Simulation summary

compound; symmetry; system; method; magnetic moment per atom [μB/atom]; experimental value
Ca₇CoPb₂O₁₂; #5; -; r2SCAN meta-GGA; 0.14; -
Rb₂CrMnF₁₀; #26; -; PBE+U; 0.00; -
MnFePdNi5; Amm2; -1.5% biaxial strain in the (001) plane; GGA-PBE; 1.22; -
Li₂Ni₂B₂O₇; #163; -; r2SCAN meta-GGA; 0.00; -
La₂Co₂AlB₂; #15; -; GGA-PBE; 0.00; -
NaMnO₂; #2; (001) plane strained biaxially by -2.4%; DFT-LDA; 0.00; -
FePd; #194; (0001) plane strained biaxially by -2%; GGA-PBEsol; 1.57; unstrained Fe0.5Pd0.5 (alloy, Fm-3m): saturation moment per atom = 1.604 μB
GeCrTe3; -; sheet, +0.8% biaxial strain in its plane; DFT-LDA; 0.60; -
TiNbCo₄; #51; -; GGA-PBEsol; 0.08; -
Pb2ZrRuO6; Pmm2; -; DFT-LDA; 0.07; -
ordered CoGe₀.₅Si₀.₅; #31; -; DFT-LDA; 0.00; -
BaCo4InO7; Cmc21; -; r2SCAN meta-GGA; 0.07; -